[PBEsol] ordered InP0.5As0.5 in I-42d: a = 5.984 angstrom, c = 11.96 angstrom
[PBEsol] PbGe11 in P3m1: a = 4.058 angstrom, c = 20.31 angstrom
[PBEsol] CaCu5-type LaNi5 in P6/mmm: a = 4.913 angstrom, c = 3.921 angstrom; vs observed: a = 5.02, c = 3.988 Å (CaCu5 type)
[PBEsol] FeAu7 in I4/mmm, copper substitutional on iron, 1-in-4 replacement: a = 5.676 angstrom, c = 8.206 angstrom, average distance from the impurity site to the 12 nearest atoms = 2.860 angstrom, relative change in mean atomic volume = -0.185 %
[r²SCAN] Cr2In in I4/mmm: a = 3.013 angstrom, c = 9.473 angstrom, density = 8.451 g/cm^3, average nearest-neighbor distance = 2.523 angstrom, shortest nearest-neighbor distance = 2.378 angstrom
[PBEsol] Pb3S2Se in P-3m1: a = 4.220 angstrom, c = 10.33 angstrom
[PBE] In2AlAsSb2 in Imm2, under -4.5% of biaxial strain in the (001) plane ({001} on the underlying tetragonal axes): a = 4.270 angstrom, b = 4.308 angstrom, c = 19.91 angstrom
[PBE] Sc6In2CN in Fm-3m, lead substitutional on indium, 1-in-8 replacement: a = 9.023 angstrom, average distance from the impurity site to the 12 nearest atoms = 3.211 angstrom, relative change in mean atomic volume = 0.084 %
[PBE+D3(BJ)] In2SbBi in P4mm, germanium substitutional on bismuth, 1-in-8 replacement: a = 4.868 angstrom, c = 4.737 angstrom, average distance from the impurity site to the 4 nearest atoms = 2.939 angstrom, relative change in mean atomic volume = -1.749 %
[PBEsol] HfTeF2 in P4/mmm: a = 4.133 angstrom, c = 5.474 angstrom
[PBE] Na3CuO2 in R-3c: a = 6.783 angstrom, c = 13.72 angstrom
[PBEsol] NaScHgCd in P4mm: a = 3.474 angstrom, c = 7.467 angstrom, density = 7.021 g/cm^3, average nearest-neighbor distance = 3.023 angstrom, shortest nearest-neighbor distance = 2.946 angstrom
[PBEsol] Sc2In in P63/mmc: a = 4.982 angstrom, c = 6.190 angstrom, density = 5.111 g/cm^3, average nearest-neighbor distance = 2.949 angstrom, shortest nearest-neighbor distance = 2.876 angstrom; vs observed: a = 5.05, c = 6.3 Å (powder)
[PBEsol] ZnS, (110) film, about 10 Å thick: a = 3.786 angstrom, b = 5.355 angstrom, average nearest-neighbor distance = 2.278 angstrom, out-of-plane distance between the outermost atoms = 7.860 angstrom
[PBEsol] BN in Cmc21, with +1% equibiaxial strain applied parallel to (11-20): a = 2.537 angstrom, b = 4.448 angstrom, c = 4.247 angstrom
[r²SCAN] ordered Ge0.125Si0.875 in Pm, phosphorus substitutional on silicon (site 4 of 7), 7.14% P-doped: a = 6.282 angstrom, b = 3.841 angstrom, c = 6.689 angstrom, average distance from the impurity site to the 4 nearest atoms = 2.358 angstrom, relative change in mean atomic volume = -1.053 %
[r²SCAN] NbSi3C4 in P3m1, gallium substitutional on niobium, 1-in-4 replacement: a = 3.126 angstrom, c = 10.57 angstrom, average distance from the impurity site to the 4 nearest atoms = 2.040 angstrom, relative change in mean atomic volume = -0.964 %
[PBEsol] Ga3P2Sb in P3m1: a = 4.001 angstrom, c = 9.845 angstrom, density = 4.781 g/cm^3, average nearest-neighbor distance = 2.396 angstrom, shortest nearest-neighbor distance = 2.341 angstrom
[PBEsol] AuCuSn2 in P3m1, lead substitutional on tin (site 3 of 6), 5.56% Pb-doped: a = 4.231 angstrom, c = 15.77 angstrom, average distance from the impurity site to the 6 nearest atoms = 2.837 angstrom, relative change in mean atomic volume = 0.328 %
[PBE] Pt2NiCuAl4 in C2, Zn substituting for Pt (next to 8 Al, 2 Cu, 1 Ni and 3 Pt), 1 in 8: a = 6.033 angstrom, b = 11.95 angstrom, c = 3.057 angstrom, average distance from the impurity site to the 14 nearest atoms = 2.806 angstrom, relative change in mean atomic volume = 0.061 %
[PBEsol] Hf2Zr3NbN6 in P3m1, Ta substituting for Nb, 1 in 4: a = 3.113 angstrom, c = 16.32 angstrom, average distance from the impurity site to the 6 nearest atoms = 2.203 angstrom, relative change in mean atomic volume = -0.024 %
[PBE] ordered Cd0.5Hg0.5Te in P-4m2, aluminum substitutional on mercury, 1-in-8 replacement: a = 4.696 angstrom, c = 6.613 angstrom, average distance from the impurity site to the 4 nearest atoms = 2.692 angstrom, relative change in mean atomic volume = -0.413 %
[PBE] NbWSi4 in C2/m: a = 8.667 angstrom, b = 3.256 angstrom, c = 6.517 angstrom, density = 7.577 g/cm^3, average nearest-neighbor distance = 2.652 angstrom, conventional unit cell angle β = 112.0 °
[PBEsol] B1 TiC: a = 4.298 angstrom, density = 5.010 g/cm^3, average nearest-neighbor distance = 2.149 angstrom, shortest nearest-neighbor distance = 2.149 angstrom; vs observed: a = 4.32 Å, density 4.93 g/cm³ (cubic, 293 K)